Simulation summary

[DFT (LDA)] BN (P-6m2): average volume per atom = 8.7 Å^3/atom; vs experimental value: BN (F-43m): volume = 5.91 Å³/atom (diffraction)
[DFT-PBEsol] rock-salt lanthanum monoantimonide: average volume per atom = 33.6 Å^3/atom; vs experimental value: volume = 33.93 Å³/atom (diffraction)
[DFT-PBEsol] GaInTe2 (R-3m): average volume per atom = 26.6 Å^3/atom
[DFT-PBEsol] Na4O12I3Br (R3): average volume per atom = 15.4 Å^3/atom
[DFT-PBE] SnSiO4 (C2): average volume per atom = 18.3 Å^3/atom
[DFT-PBE] GaInSe2 (P4/mmm): average volume per atom = 23.7 Å^3/atom
[DFT-PBEsol] Cd4SeS3 (P-43m): average volume per atom = 25.6 Å^3/atom
[DFT-PBE] V2CaAs2 (P-3m1): average volume per atom = 19.7 Å^3/atom
[SevenNet-l3i5 (machine-learned potential)] Pt5Er (Cmmm): average volume per atom = 18.4 Å^3/atom
[SevenNet-0 (machine-learned potential)] AlScTl2F8 (I4/mmm): average volume per atom = 16.7 Å^3/atom
[DFT-PBEsol] mercury(II) telluride (HgTe) (F-43m): average volume per atom = 34.5 Å^3/atom; vs experimental value: volume = 34.01 Å³/atom (diffraction)
[DFT (LDA)] ZnSiO3 (C2/m): average volume per atom = 9.2 Å^3/atom; vs experimental value: ZnSiO3 (C2/c): volume = 11.05 Å³/atom (diffraction)
[DFT (LDA)] GeSi2N4 (P21/m): average volume per atom = 10.9 Å^3/atom
[DFT-PBE] Si5C4Ge (I-4): average volume per atom = 12.2 Å^3/atom
[PET-OMAD-S+D3(BJ) (machine-learned potential)] LuYCl6 (C2): average volume per atom = 27.5 Å^3/atom
[MEAM (force field)] PdCo (R-3m): average volume per atom = 13.2 Å^3/atom